According to r2SCAN meta-GGA, a substitutional Li dopant in Mg (magnesium) in Fm$\bar{3}$m (sublattice concentration 1/27) has an a-axis lattice constant of 4.474 Å, a mean dopant–neighbour distance over the 12 closest atoms of 3.150 Å and an atomic volume change ΔΩ/Ω$_0$ of -0.621 %.
According to DFT (PBE), Au$_3$CuSn$_4$ in C2/m has a mean atomic volume of 22.7 Å^3/atom.
At the DFT-LDA level, a N-on-C substitution (site 6 of 6) in SnSi$_5$C$_6$ in P3m1 (sublattice concentration 1/24) (remark: doubtful) shows a calculated largest spacing between adjacent energy levels near the Fermi level of 0.283 eV.
At the DFT (PBE) level, a C-on-N substitution (next to 6 Zr) in HfZr$_2$N$_3$ in P$\bar{3}$m1 (dopant: C, 8.33%) shows an electronic DOS in a window of about ±0.4 eV centered on the Fermi energy of 0.304 states/eV per atom.
At the r2SCAN meta-GGA level, Ti substituting for Y (site 4 of 4) in Y2ScAlN4 in R3m (8.33% Ti) shows a calculated largest spacing between adjacent energy levels near the Fermi level of 0.239 eV and a calculated occupied-unoccupied gap of 0.000 eV.
At the DFT (PBE) level, NiGa$_2$Se$_4$(101) in I$\bar{4}$2m (14.8 Å thin film) shows a surface energy σ of 0.38 J/m².
At the DFT (PBE) level, GaAlAsP in I2$_1$2$_1$2$_1$ shows an average bond length from P to its 4 closest atoms of 2.393 Å.
At the RPBE level, InGa$_2$PAs$_2$ in P3m1 shows a calculated bandgap of 0.00 eV.
According to DFT-LDA, Ag substituting for Ru in RuB2 in Pmmn (1 in 16) (remark: doubtful: it includes the strain energy of another functional's geometry) has a substitution energy of 4.62 eV.
At the rSCAN level, K2PdBr3Cl in Amm2 (remark: doubtful: it includes the strain energy of another functional's geometry) shows a mixing enthalpy with respect to P4/mmm K$_2$PdBr$_4$ and P4/mmm K$_2$PdCl$_4$ of 0.864 meV per atom.
At the HSE06 hybrid DFT level, a (10$\bar{1}$0)-cut slab of Sr (strontium) (thickness ≈ 11 Å, Mg substituted for the outermost Sr) shows a calculated bandgap of 0.00 eV.
According to DFT (PBE), Li$_2$MnO$_2$(0001) in P$\bar{3}$m1 (10.5 Å thin film) has a magnetization M of 1.00 μB/atom.
At the r²SCAN+rVV10 level, Al$_3$Ni(111) in Pm$\bar{3}$m (8.9 Å thin film) (remark: doubtful: it includes the strain energy of another functional's geometry) shows a surface energy σ of 0.93 J/m².
At the DFT (PBE) level, TiNbAlC in P-6m2 shows a mean atomic volume of 14.2 Å^3/atom.
Experiment gives NaNO2 (Imm2) a = 3.502, b = 5.379, c = 5.521 Å (30 K, diffraction, on the paper's own axes) and a density of 2.168 g/cm³ (body-centered orthorhombic). According to DFT (PBEsol), NaNO2 in Imm2 has an a-axis lattice constant of 3.556 Å, a b of 5.411 Å, a lattice parameter c of 5.519 Å, a ρ of 2.158 g/cc, a mean nearest-neighbour (NN) spacing of 1.562 Å and a minimum distance between any two atoms of 1.260 Å.
In experiments on Cd0.5Zn0.5S0.5Se0.5 (wurtzite, P63mc), the band gap is 2.45 eV (film, 300 K, optical transmission). At the DFT (PBE) level, a P-on-S substitution in CdZnSeS in Pmm2 (sublattice concentration 1/8) shows a calculated largest spacing between adjacent energy levels near the Fermi level of 0.894 eV and a calculated occupied-unoccupied gap of 0.000 eV.